Calculated properties

- SnF2Br2 (space group No. 65), under biaxial strain of +1.2% in the (010) plane: rVV10 calculated smallest direct gap 0.920 eV
- tricobalt tetraoxide (space group No. 227): DFT-PBEsol calculated smallest direct gap 0.195 eV
- NiPS3 (space group C2/m), +1.5% biaxial strain in the (001) plane, other dimensions held: r2SCAN0 calculated smallest direct gap 4.224 eV, largest spin moment on one atom 1.653 μB; vs expt.: NiPS3 (C2/m): optical gap 1.8 eV (roughly, the onset of absorption above weak d–d peaks, between 10 and 400 K, by spectroscopic ellipsometry, on a single crystal); unstrained NiPS3 (monoclinic layered honeycomb, C2/m): ordered moment 1.05 μB (for Ni, quoted from earlier experiment)
- hafnium orthosilicate (space group No. 119): DFT-r2SCAN calculated smallest direct gap 4.513 eV
- LiCuBr2 (space group No. 115), under biaxial strain of +0.75% in the (001) plane: PBE+D3(BJ) calculated smallest direct gap 1.822 eV
- CsCl-type CsAu (space group Pm-3m), at 6 GPa: DFT-r2SCAN calculated smallest direct gap 1.105 eV
- rock-salt rubidium bromide (space group No. 225), P = 1 GPa: GW (G0W0 from PBE) calculated smallest direct gap 6.803 eV; vs expt.: RbBr (rock salt, Fm-3m) at ambient pressure: band gap 7.2 eV (mostly low-temperature values)
- YTaO4 (space group P-4m2): DFT-PBEsol calculated smallest direct gap 2.791 eV; vs expt.: YTaO4 (C2/c): band gap 5.0 eV (transmittance)
- GeSi2 (space group No. 156): HSE03 calculated smallest direct gap 0.892 eV
- In6P5As (space group No. 21), under biaxial strain of -1.2% in the (001) plane: HSE06@PBE calculated smallest direct gap 1.067 eV
- Ba2HfPbO6 (space group No. 123), uniaxial strain ∥ [001]: -1.2%: DFT-r2SCAN calculated smallest direct gap 1.366 eV
- RbBe2BO3F2 (space group No. 155): HSE06@PBE calculated smallest direct gap 7.669 eV; vs expt.: optical gap 8.18 eV (UV absorption edge)
- GeSi4 (space group No. 160), uniaxial strain ∥ [11-20]: -0.75%: GFN1-xTB (tight binding) calculated smallest direct gap 0.985 eV
- AlSb (space group F-43m), +2.4% biaxial strain in the (111) plane: HSE06@PBE calculated smallest direct gap 1.674 eV; vs expt.: unstrained AlSb (zincblende, F-43m): smallest direct gap 2.22 eV
- tungsten disulphide (space group No. 194), under biaxial strain of -1% in the (0001) plane: DFT (LDA) calculated smallest direct gap 2.027 eV; vs expt.: WS2 (P63/mmc): smallest direct gap 1.97 eV (roughly, as the A exciton's energy, at an unstated temperature, by spectroscopic ellipsometry, on exfoliated multilayer flakes)
- sinoite (disilicon dinitride oxide): GW (G0W0 from PBE) calculated smallest direct gap 7.064 eV